{"compound": "Al₂GaAsSb₂", "space_group": "No. 44", "system": "at 6 GPa", "method": "GW (G0W0 from PBE)", "calculated Eg^dir [eV]": 1.607}
{"compound": "CdSiO3", "space_group": "C2/m", "method": "MACE-MPA-0+D3(BJ) (machine-learned potential)", "atomic volume [A^3/atom]": 12, "experiment": "CdSiO3 (P21/c): volume = 12.62 Å³/atom (293 K, diffraction)"}